DFT (LDA) run on manganese tetraboride (MnB4) (Immm), FM state finished: a-axis length = 2.905 angstrom, unit-cell edge length b = 4.555 angstrom, cell parameter along the c axis = 5.302 angstrom, density = 4.646 g cm⁻³, average nearest-neighbor distance ⟨d_NN⟩ = 1.758 angstrom; vs experimental value: MnB4 (C2/m): density 4.45 g/cm³ (X-ray density)
DFT-PBEsol run on ordered Ge0.25Si0.75O2 (P2/m) finished: a-axis length = 4.248 angstrom, unit-cell edge length b = 2.734 angstrom, cell parameter along the c axis = 8.518 angstrom, density = 4.782 g cm⁻³, average nearest-neighbor distance ⟨d_NN⟩ = 1.792 angstrom, ∠(a, c) of the conventional cell = 90.27 deg
DFT-PBE run on PbSiCSn (R3m), under 3 GPa pressure finished: a-axis length = 3.289 angstrom, cell parameter along the c axis = 51.78 angstrom, density = 7.518 g cm⁻³, average nearest-neighbor distance ⟨d_NN⟩ = 2.375 angstrom
DFT-PBEsol run on Zn3PSb (Pmm2), +1.2% biaxial strain in the (001) plane finished: a-axis length = 3.998 angstrom, unit-cell edge length b = 4.219 angstrom, cell parameter along the c axis = 6.172 angstrom, density = 5.565 g cm⁻³, average nearest-neighbor distance ⟨d_NN⟩ = 2.501 angstrom, minimum distance from Sb to its nearest neighbors = 2.656 angstrom
DFT-r2SCAN run on hexagonal barium hydride finished: a-axis length = 4.435 angstrom, cell parameter along the c axis = 5.984 angstrom, density = 4.539 g cm⁻³, average nearest-neighbor distance ⟨d_NN⟩ = 2.696 angstrom, d_min(Ba–any atom) = 2.561 angstrom; vs experimental value: BaH2 (Pnma): density 4.21 g/cm³ (273 K, printed as specific gravity)
DFT-PBEsol run on Ge7Si5 (Cm), (001) biaxial strain, ε = -3.6% finished: a-axis length = 12.61 angstrom, unit-cell edge length b = 3.809 angstrom, cell parameter along the c axis = 11.35 angstrom, density = 4.348 g cm⁻³, average nearest-neighbor distance ⟨d_NN⟩ = 2.349 angstrom, minimum distance from Ge to its nearest neighbors = 2.351 angstrom
DFT-PBEsol run on ScTi3N4 (Cmmm) finished: a-axis length = 6.033 angstrom, unit-cell edge length b = 8.522 angstrom, cell parameter along the c axis = 3.010 angstrom, density = 5.248 g cm⁻³, average nearest-neighbor distance ⟨d_NN⟩ = 2.113 angstrom
DFT-PBEsol run on ordered W0.5Mo0.5Ge0.5Si1.5 (Amm2), (100) biaxial strain, ε = +0.5% finished: a-axis length = 4.554 angstrom, unit-cell edge length b = 4.584 angstrom, cell parameter along the c axis = 7.948 angstrom, density = 8.740 g cm⁻³, average nearest-neighbor distance ⟨d_NN⟩ = 2.609 angstrom, minimum distance from Si to its nearest neighbors = 2.589 angstrom
DFT-PBEsol run on monoclinic lithium metaborate finished: a-axis length = 5.847 angstrom, unit-cell edge length b = 4.368 angstrom, cell parameter along the c axis = 6.404 angstrom, density = 2.232 g cm⁻³, average nearest-neighbor distance ⟨d_NN⟩ = 1.499 angstrom, ∠(a, c) of the conventional cell = 115.2 deg; vs experimental value: a = 5.853, b = 4.346 Å (monoclinic, infinite BO2 chains, single crystal, P2_1/c setting, single-crystal XRD, on the paper's own axes), density 2.18 g/cm³
DFT-PBE run on Al3AsSb2 (P3m1), -3% [11-20] uniaxial strain finished: a-axis length = 4.277 angstrom, cell parameter along the c axis = 21.25 angstrom, density = 4.022 g cm⁻³, average nearest-neighbor distance ⟨d_NN⟩ = 2.574 angstrom, minimum distance from As to its nearest neighbors = 2.497 angstrom, largest As–ligand distance in the first coordination shell = 2.582 angstrom
PBE+U run on NaTi2Ni6O13 (R-3) finished: a-axis length = 7.691 angstrom, cell parameter along the c axis = 13.93 angstrom
PBE+D3(BJ) run on GeSc2Se2Te2 (R-3m), under 3 GPa pressure finished: a-axis length = 3.681 angstrom, cell parameter along the c axis = 44.45 angstrom, density = 5.498 g cm⁻³, average nearest-neighbor distance ⟨d_NN⟩ = 2.651 angstrom, minimum distance from Te to its nearest neighbors = 2.767 angstrom, largest Te–ligand distance in the first coordination shell = 2.767 angstrom
DFT-PBEsol run on ordered PbHf0.5Ti0.5O3 (P4/mmm), under 20 GPa pressure finished: a-axis length = 3.915 angstrom, cell parameter along the c axis = 7.755 angstrom, density = 10.29 g cm⁻³, average nearest-neighbor distance ⟨d_NN⟩ = 2.078 angstrom, minimum distance from O to its nearest neighbors = 1.862 angstrom, largest O–ligand distance in the first coordination shell = 2.016 angstrom
DFT-PBEsol run on TiMoTe4, sheet, +1% uniaxial strain along a shortest lattice vector finished: a-axis length = 3.311 angstrom, unit-cell edge length b = 6.436 angstrom, average nearest-neighbor distance ⟨d_NN⟩ = 2.729 angstrom, thickness between the outermost atoms = 4.169 angstrom, minimum distance from Ti to its nearest neighbors = 2.723 angstrom, largest Ti–ligand distance in the first coordination shell = 3.311 angstrom
DFT-PBEsol run on cesium iodide (CsI) (Fm-3m), (111) biaxial strain, ε = +1% finished: a-axis length = 7.649 angstrom, density = 3.858 g cm⁻³, average nearest-neighbor distance ⟨d_NN⟩ = 3.824 angstrom, minimum distance from Cs to its nearest neighbors = 3.824 angstrom, largest Cs–ligand distance in the first coordination shell = 3.824 angstrom, lattice strain perpendicular to the (111) planes = -1.367 %; vs experimental value: unstrained CsI (Pm-3m): density 4.51 g/cm³ (298 K, unactivated); unstrained CsI (β, rock-salt, Fm-3m): a = 7.66 Å
DFT-PBEsol run on MnFe6Pt (P4/mmm), +0.5% uniaxial strain along [110] finished: a-axis length = 4.044 angstrom, cell parameter along the c axis = 5.737 angstrom, density = 10.35 g cm⁻³, average nearest-neighbor distance ⟨d_NN⟩ = 2.458 angstrom, minimum distance from Mn to its nearest neighbors = 2.523 angstrom, largest Mn–ligand distance in the first coordination shell = 2.523 angstrom
DFT-r2SCAN run on Ag2ZnGeH8 (P3m1) finished: a-axis length = 4.704 angstrom, cell parameter along the c axis = 8.960 angstrom, density = 3.499 g cm⁻³, average nearest-neighbor distance ⟨d_NN⟩ = 1.615 angstrom
DFT-PBE run on HfTiGe2Si2 (F222) finished: a-axis length = 5.044 angstrom, unit-cell edge length b = 8.627 angstrom, cell parameter along the c axis = 8.914 angstrom, density = 7.325 g cm⁻³, average nearest-neighbor distance ⟨d_NN⟩ = 2.649 angstrom, minimum distance from Hf to its nearest neighbors = 2.674 angstrom
DFT-PBE run on Mn2Ta2O7 (Fd-3m) (remark: not the ground state) finished: a-axis length = 10.34 angstrom, density = 7.008 g cm⁻³, average nearest-neighbor distance ⟨d_NN⟩ = 2.047 angstrom, minimum distance from Mn to its nearest neighbors = 2.239 angstrom, largest Mn–ligand distance in the first coordination shell = 2.239 angstrom
DFT-PBE run on Fe2IrCu5 (I4/mmm), under 8 GPa pressure finished: a-axis length = 5.119 angstrom, cell parameter along the c axis = 7.296 angstrom, density = 10.80 g cm⁻³, average nearest-neighbor distance ⟨d_NN⟩ = 2.560 angstrom, average of the 12 shortest interatomic distances from the Cu site = 2.566 angstrom
DFT-r2SCAN run on V4CN3 (P3m1), -2.25% [11-20] uniaxial strain finished: a-axis length = 3.041 angstrom, cell parameter along the c axis = 10.88 angstrom, density = 4.988 g cm⁻³, average nearest-neighbor distance ⟨d_NN⟩ = 1.884 angstrom, minimum distance from N to its nearest neighbors = 1.862 angstrom, largest N–ligand distance in the first coordination shell = 1.944 angstrom
DFT (LDA) run on ordered Mg0.5Zn0.5O (Cmmm) finished: a-axis length = 7.657 angstrom, unit-cell edge length b = 7.707 angstrom, cell parameter along the c axis = 3.246 angstrom, density = 4.219 g cm⁻³, average nearest-neighbor distance ⟨d_NN⟩ = 1.927 angstrom
rev-vdW-DF2 run on Ge2Ga2Te5 (R3m), (0001) biaxial strain, ε = -0.75% finished: a-axis length = 4.065 angstrom, cell parameter along the c axis = 51.20 angstrom, density = 6.275 g cm⁻³, average nearest-neighbor distance ⟨d_NN⟩ = 2.801 angstrom, minimum distance from Ge to its nearest neighbors = 2.786 angstrom, lattice strain perpendicular to the (0001) planes = 0.793 %
DFT-PBEsol run on Hf3SnS8 (I-42m) finished: a-axis length = 6.138 angstrom, cell parameter along the c axis = 12.81 angstrom, density = 6.265 g cm⁻³, average nearest-neighbor distance ⟨d_NN⟩ = 2.480 angstrom
DFT-PBEsol run on YSc7N8 (P2/m), (001) biaxial strain, ε = -3% finished: a-axis length = 5.370 angstrom, unit-cell edge length b = 3.099 angstrom, cell parameter along the c axis = 10.73 angstrom, density = 4.864 g cm⁻³, average nearest-neighbor distance ⟨d_NN⟩ = 2.204 angstrom, minimum distance from Y to its nearest neighbors = 2.287 angstrom
rev-vdW-DF2 run on PdWS3Se (P3m1), under 3 GPa pressure finished: a-axis length = 3.353 angstrom, cell parameter along the c axis = 11.10 angstrom, density = 7.151 g cm⁻³, average nearest-neighbor distance ⟨d_NN⟩ = 2.425 angstrom, average of the 6 shortest interatomic distances from the Pd site = 2.426 angstrom
DFT-PBEsol run on ordered W0.25Mo0.75N (Fmm2) finished: a-axis length = 5.679 angstrom, unit-cell edge length b = 5.693 angstrom, cell parameter along the c axis = 9.866 angstrom, density = 10.99 g cm⁻³, average nearest-neighbor distance ⟨d_NN⟩ = 2.156 angstrom
DFT-PBEsol run on HfGeSi2O8 (Imm2) finished: a-axis length = 6.167 angstrom, unit-cell edge length b = 6.395 angstrom, cell parameter along the c axis = 5.806 angstrom, density = 6.313 g cm⁻³, average nearest-neighbor distance ⟨d_NN⟩ = 1.814 angstrom, minimum distance from Hf to its nearest neighbors = 2.023 angstrom
DFT-PBE run on TiSnS4 (Imma), -0.5% uniaxial strain along [001] finished: a-axis length = 6.987 angstrom, unit-cell edge length b = 7.449 angstrom, cell parameter along the c axis = 10.33 angstrom, density = 3.641 g cm⁻³, average nearest-neighbor distance ⟨d_NN⟩ = 2.481 angstrom, minimum distance from Sn to its nearest neighbors = 2.574 angstrom
DFT-PBE run on CuWO4 (P-1), +1% uniaxial strain along [010] finished: a-axis length = 4.844 angstrom, unit-cell edge length b = 4.989 angstrom, cell parameter along the c axis = 6.025 angstrom, density = 7.243 g cm⁻³, average nearest-neighbor distance ⟨d_NN⟩ = 1.870 angstrom, minimum distance from O to its nearest neighbors = 1.794 angstrom; vs experimental value: CuWO4 (triclinic cuproscheelite, P-1): a = 4.709, b = 5.845, c = 4.884 Å (powder x-ray diffraction, on the paper's own axes); unstrained CuWO4 (P-1): density 7.5 g/cm³ (298 K)
DFT-r2SCAN run on ordered AlP0.25As0.75 (Pmm2), (001) biaxial strain, ε = +0.75% finished: a-axis length = 4.007 angstrom, unit-cell edge length b = 8.019 angstrom, cell parameter along the c axis = 5.579 angstrom, density = 3.369 g cm⁻³, average nearest-neighbor distance ⟨d_NN⟩ = 2.423 angstrom, minimum distance from Al to its nearest neighbors = 2.387 angstrom
PBE+D3(BJ) run on O1-nickel dioxide (P-3m1), (0001) biaxial strain, ε = -0.5% finished: a-axis length = 2.804 angstrom, cell parameter along the c axis = 4.409 angstrom, density = 5.016 g cm⁻³, average nearest-neighbor distance ⟨d_NN⟩ = 1.877 angstrom, minimum distance from Ni to its nearest neighbors = 1.877 angstrom, largest Ni–ligand distance in the first coordination shell = 1.877 angstrom